Calculated properties

Task: estimate the r2SCAN meta-GGA result for cadmium indium selenide (I-42m).
Answer: average volume per atom 29.2 Å³ per atom

Task: estimate the vdW-DF result for Pb2ClF5 (I4mm) (remark: doubtful: it relaxed to a cell whose proportions differ from the given one's by over 8%).
Answer: average volume per atom 26.2 Å³ per atom

Task: estimate the DFT (PBEsol) result for Ti2CN (P63/mmc).
Answer: average volume per atom 9.8 Å³ per atom

Q: What does DFT-LDA give for In$_2$Mg$_6$N (Fm-3m)?
A: The average volume per atom is 18.6 Å³ per atom.

Task: estimate the PET-OMat-S (machine-learned potential) result for Ti4Fe (I4/m) (at 6 GPa).
Answer: average volume per atom 14.8 Å³ per atom

Q: What does r2SCAN meta-GGA give for Ti4ZnCoN2 (Amm2) (+2.4% biaxial strain in the (010) plane)?
A: The average volume per atom is 12.4 Å³ per atom.

Task: estimate the DFT-LDA result for Al$_2$InSbAs$_2$ (P3m1).
Answer: average volume per atom 25.9 Å³ per atom

Task: estimate the TM result for LaYSi$_2$ (Amm2).
Answer: average volume per atom 23.2 Å³ per atom

Q: What does DFT-LDA give for Li$_2$KCsS$_2$ (P4mm)?
A: The average volume per atom is 22.4 Å³ per atom.

Task: estimate the PET-OMat-S+D3(BJ) (machine-learned potential) result for InAlSe$_4$ (C2/m).
Answer: average volume per atom 23.9 Å³ per atom

Task: estimate the SOGGA11 result for OsRbCsO$_2$F$_4$ (Cm) ((001) biaxial strain, ε = -3%).
Answer: average volume per atom 23.8 Å³ per atom

Task: estimate the DFT (PBEsol) result for aluminum nitride (R3m).
Answer: average volume per atom 10.5 Å³ per atom
When AlN (P63mc) is measured, the volume is 10.43 Å³/atom (diffraction).